First-principles data

## BiAsSeTe2 (#160), two-dimensional structure, 3L
HSE06@PBE results
computed lowest direct band-gap energy E_dir: 0.556 eV

## ZrS2 (zirconium(IV) sulfide) (#14), (001) face, t_film = 12.4 Å
HSE06@PBE results
ionization potential (IP): 5.9 eV
measured: ZrS2 (P-3m1): ionisation energy 6.9 eV (single crystal, (001) face, photoemission threshold)

## NiAl (nickel monoaluminide) (#166), (11-20) face, t_film = 6.8 Å
GGA-PBEsol results
surface energy per unit area: 1.9 J m⁻²

## orthorhombic nickel germanide, (100) face, t_film = 10.6 Å
GGA-PBE results
work function Φ: 4.6 eV

## InGaSeTe (P3m1), N substituting for Se (next to 3 In), 1 in 8
DFT-LDA results
remark: doubtful
net μ_spin per cell: 0.319 Bohr magnetons
largest atomic spin magnetic moment: 0.084 Bohr magnetons

## Nb2WMo2 (#166), (10-11) face, t_film = 11.3 Å
GGA-PBEsol results
average nearest-neighbor distance: 2.674 angstrom
slab thickness between the outermost nuclei: 10.27 angstrom
minimum atomic pair distance r_min: 2.635 angstrom

## InGaN2 (P3m1)
GGA-PBEsol results
cell length a: 3.354 angstrom
lattice parameter c: 22.01 angstrom

## cubic potassium tetrahydroborate (#216), (110) face, t_film = 9.4 Å
PBEsol+D3(BJ) results
ionization potential (IP): 6.5 eV

## SnBiSbTe4 (R3m), sheet, 1 layer
SCAN results
ionization potential (IP): 5.1 eV

## ordered KCl0.8I0.2 (#12), neutral interstitial potassium (K_i), simulation box of 30 atoms
r2SCAN+D4 results
remark: doubtful: the moment doesn't fit the electron count, so bands are partly filled on this k-mesh
net μ_spin per cell: 0.556 Bohr magnetons
largest atomic spin magnetic moment: 0.012 Bohr magnetons

## rock-salt cadmium selenide
GGA-PBE results
cell length a: 5.742 angstrom
density: 6.713 g/cc
average nearest-neighbor distance: 2.871 angstrom
average distance between Se and its 6 nearest neighbours: 2.871 angstrom
measured: CdSe (cadmoselite, wurtzite type, P63mc): density 5.66 g/cm³ (X-ray density)

## BaPbS2 (#166), (11-20) face, t_film = 4.3 Å
GGA-PBEsol results
conduction band minimum below the vacuum level: 1.7 eV

## monoclinic indium monoselenide, two-dimensional structure, 4L
PBE+D3(BJ) results
ionization potential (IP): 5.4 eV

## orthorhombic magnesium germanium nitride, (100) face, t_film = 8.3 Å
DFT-LDA results
remark: doubtful: it includes the strain energy of another functional's geometry
surface energy per unit area: 1.9 J m⁻²

## B1 lanthanum monoselenide, (001) face, t_film = 15.3 Å
PET-OMAD-S (machine-learned potential) results
surface energy per unit area: 0.5 J m⁻²

## YCBr (#12)
PBE+D3(BJ) results
D(E) averaged from about 0.4 eV below to about 0.4 eV above EF: 0.264 states/eV per atom

## ZnSiN2 (zinc silicon nitride) (#160), (11-20) face, t_film = 4.6 Å
PET-MAD-S 1.6+D3(BJ) (machine-learned potential) results
surface energy per unit area: 1.8 J m⁻²

## Ga2AlP2Sb (#156), (11-20) face, t_film = 8.1 Å
PW91 results
computed bandgap energy: 1.0 eV

## anatase-type zirconium oxide (#141)
DFT-LDA results
remark: doubtful: it includes the strain energy of another functional's geometry
ΔEf: -3.7 eV atom⁻¹
measured: ZrO2 (phase not stated): formation enthalpy -3.803 eV/atom (298 K)

## TaAsO5 (#129)
GGA-PBE results
largest normal-mode wavenumber at the simulation cell's Brillouin-zone center: 966.8 1/cm
G_VRH: 60.41 GPa
E_Hill: 155.3 GPa
elastic tensor component C11: 275.5 GPa
elastic tensor component C12: 56.24 GPa
elastic tensor component C13: 75.37 GPa

## pyrite-type PtBi2 (Pa-3)
PBEsol+SOC results
D(E) averaged from about 0.4 eV below to about 0.4 eV above EF: 0.378 states/eV per atom

## InGaNAs (#160), (11-20) face, t_film = 3.7 Å
r²SCAN results
remark: doubtful: it includes the strain energy of another functional's geometry
surface energy per unit area: 0.0 J m⁻²

## TaP (tantalum phosphide) (#187), (11-20) face, t_film = 13.1 Å
GGA-PBEsol results
D(E) averaged from about 0.2 eV below to about 0.2 eV above EF: 0.419 states/eV per atom

## GaAlNP (P3m1), (11-20) surface, 5.2 Å film
GGA-PBEsol results
average nearest-neighbor distance: 1.984 angstrom
slab thickness between the outermost nuclei: 4.333 angstrom
minimum atomic pair distance r_min: 1.824 angstrom